DFT results

AgPt [P4/nmm] was studied in WC, where its atomic volume equals 15.8 Å³ per atom.

Within PET-MAD-S 1.6 (machine-learned potential), Ag2CuAl [P4mm] (remark: doubtful: it relaxed to a cell whose proportions differ from the given one's by over 8%) is found to have an atomic volume of 15.1 Å³ per atom.

Experiment gives PdS2 (Pbca) a band gap of 0.7 eV. Within TPSS, 1T-PdS2 [P-3m1] is found to have a calculated energy band gap of 0.00 eV.

CaGeF6 [Fm-3m] was studied in PBEsol, where its Voigt–Reuss–Hill shear modulus equals 26.06 GPa, its VRH Young's modulus equals 68.70 GPa, its elastic stiffness constant C11 equals 162.7 GPa, its elastic stiffness constant C12 equals 13.15 GPa and its elastic stiffness constant C44 equals 10.45 GPa.

CuSc2O [R3m] (+1.5% biaxial strain in the (0001) plane) was studied in r²SCAN (remark: without LO-TO splitting), where its ω_max(Γ) equals 344 cm-1.

In experiments on unstrained Pt (Fm-3m), the volume is 15.08 Å³/atom (diffraction). fcc platinum (+3% uniaxial strain along [001]) was studied in HISS, where its atomic volume equals 15.1 Å³ per atom.

BaAgBiS3 [P21/m] was studied in MS2, where its calculated energy band gap equals 1.27 eV.

Within OFR2, Nb6PtSn [Pm-3] is found to have a DOS near EF (about ±0.2 eV) of 1.454 states/eV per atom.

Within r²SCAN, MgIrZn2 [I4/mmm] is found to have a DOS near EF (about ±0.2 eV) of 0.333 states/eV per atom, an avg. Fermi velocity vF of 7.236 10⁵ m/s, a ħω_p (directional average) of 5.967 eV, a Drude plasma frequency for light polarized in the basal plane of 6.067 eV, a bare c-axis plasma frequency ωp,c of 5.761 eV and a directionally averaged resistivity–mean free path product of 10.89 10⁻¹⁶ Ω m².

Within LDA, Sr2CaGaN3 [P4/mmm] (remark: without LO-TO splitting) is found to have an ω_max(Γ) of 823 cm-1.

LaSnO [P4/nmm] was studied in r²SCAN, where its atomic volume equals 23.5 Å³ per atom.

AgScS2 [P3m1] was studied in RPA@r2SCAN, where its formation energy from the elements equals -1.47 eV atom⁻¹.

Within HSE06, Cs4AuHCl2 [P2/m] is found to have a calculated energy band gap of 3.26 eV.

Within PBEsol, Mg2Zn3O5 [I-4m2] (remark: without LO-TO splitting) is found to have an ω_max(Γ) of 610 cm-1.

Ti3S [R-3c] was studied in HSE06, where its lowest ω_opt(Γ) (< 0 if imaginary) equals -38.79 cm-1.

Measurements on MgCrO4 (Cmcm) find a volume of 11.78 Å³/atom (diffraction). magnesium chromate (MgCrO4) [P21/c] was studied in GAM, where its atomic volume equals 24.4 Å³ per atom.